Calculated properties

With DFT (PBEsol), we obtain for orthorhombic Pb2TiSnO6 [Pmm2] (at a pressure of 6 GPa) a directionally averaged hole effective mass (harmonic mean) of 0.520 m₀.
Calculations on rock-salt LiCl with SCAN yield a volume per atom of 17 Å³/atom. In the lab, it shows a volume of 17.00 Å³/atom (diffraction).
Calculations on tetragonal Ru4Pt2NiAl7 [P4mm] (-2.4% axial strain in the [110] direction) with r2SCAN meta-GGA yield a volume per atom of 13 Å³/atom.
With DFT (PBEsol), we obtain for trigonal FeIr3Ni2 [P3m1] a calculated density of 16.70 g/cc, a mean distance to the closest neighbouring atom of 2.498 Å, a lattice constant a of 2.652 Å, a c of 12.24 Å and a mean Fe-site bond distance (CN = 12) of 2.583 Å.
Calculations on trigonal Hg2Sb2Te5 [P3m1] (P3m1 ordered phase, 43% dissimilar pairs) with PBE+D3(BJ) yield a DOS within ~0.4 eV of EF of 0.436 states/eV per atom.
Calculations on Fe2CoNi [P4/mmm] (+1% biaxial strain in the (001) plane) with DFT (PBEsol) yield a DOS within ~0.2 eV of EF of 1.216 states/eV per atom, an electron spin polarization in an energy window around EF of -73.78 % and a largest atomic spin magnetic moment of 2.790 Bohr magnetons.
With PBE+D3(BJ), we obtain for monoclinic ScTaCl8 [P2] a me* of 2.76 m₀.
With DFT (PBE), we obtain for rhombohedral Li2TaNbO6 [R-3] (-0.75% axial strain in the [0001] direction) a lattice constant a of 5.222 Å, a c of 13.75 Å, a calculated density of 5.886 g/cc, a mean distance to the closest neighbouring atom of 1.997 Å, a shortest center-to-vertex distance in the Li coordination polyhedron of 2.009 Å and a longest Li bond length in the first coordination shell of 2.009 Å.
With PET-MAD-S 1.6 (machine-learned potential), we obtain for monoclinic GeSi7 [Cm] (at a pressure of 1 GPa) a lowest ω_opt(Γ) (< 0 if imaginary) of 101.5 cm-1.
With DFT-LDA, we obtain for cubic LiYCu4 [F-43m] (-2.25% strain along [110], no Poisson relaxation) a DOS within ~0.2 eV of EF of 0.557 states/eV per atom, a strain energy of 3.836 meV atom⁻¹ and an applied uniaxial stress (σ > 0 for tension) of -4.320 GPa.
With DFT (PBE), we obtain for orthorhombic LiCuInS3 [Imm2] (at a pressure of 6 GPa) a longest Cu bond length in the first coordination shell of 2.305 Å and a volume change of -8.969 %.
Calculations on trigonal Pd2NiSi6 [P-3m1] with PET-OMat-S (machine-learned potential) (remark: doubtful: it relaxed to a cell whose proportions differ from the given one's by over 8%) yield a bulk modulus B of 126 GPa.
Calculations on triclinic NiNbO3 [P1] with PBE+U yield a magnetic moment of 0.2 μB per atom.
With AM05, we obtain for C15 TaV2 [Fd-3m] a calculated band gap of 0.0 eV. In the lab, it shows a band gap of 0 eV (C-15, a metal, no gap).
Calculations on monoclinic InGaAl2O6 [Cm] (-3% axial strain in the [100] direction) with DFT (PBEsol) yield a volume per atom of 11 Å³/atom.
Calculations on orthorhombic SnGeSSe [Pmc2_1] with HSE06@PBE yield a calculated band gap of 1.0 eV.
With SCAN, we obtain for a two-dimensional (2D) nanosheet of C (in-plane strain: +0.8%, biaxial) a strain energy of 4.199 meV atom⁻¹ and an avg. in-plane σ2D (tension > 0) of 3.338 N/m.
With rev-vdW-DF2, we obtain for hexagonal Mn3Co3AsSbP [P-6] (at a pressure of 7.5 GPa) a DOS at EF of 0.556 states/eV per atom, an electron spin polarization in an energy window around EF of -62.22 % and a largest atomic spin magnetic moment of 2.808 Bohr magnetons.
Calculations on hexagonal Al2Nb [P6/mmm] with RPBE yield an E_form of -0.2 eV/atom.
Calculations on hexagonal GaNbC2 [P6_3mc] with DFT (PBE) yield a calculated density of 5.583 g/cc, a mean distance to the closest neighbouring atom of 2.028 Å, a lattice constant a of 3.434 Å, a c of 10.87 Å and a mean Nb-site bond distance (CN = 4) of 2.060 Å.
Calculations on inverse perovskite Ba3PbO [Pm-3m] with vdW-DF-cx yield a longitudinal wave velocity of the polycrystalline aggregate of 3.459 km/s, a polycrystalline transverse sound velocity of 2.066 km/s and a Debye temperature from elastic wave velocities of 214.0 K.
With DFT (PBEsol), we obtain for trigonal MgCdTe2 [P3m1] (at a pressure of 2 GPa) a volume per atom of 32 Å³/atom.
With EAM (force field), we obtain for Fe7CoPtNi5 [P4mm] a G_Hill of 46.42 GPa, an aggregate Young's modulus Y (VRH) of 125.6 GPa, a c11 of 244.2 GPa, a c12 of 60.13 GPa, a c13 of 135.0 GPa and a c33 of 146.5 GPa.
Calculations on RhCo2 [C2/m] with MACE-MPA-0 (machine-learned potential) yield a G_Hill of 109.3 GPa and an aggregate Young's modulus Y (VRH) of 279.9 GPa.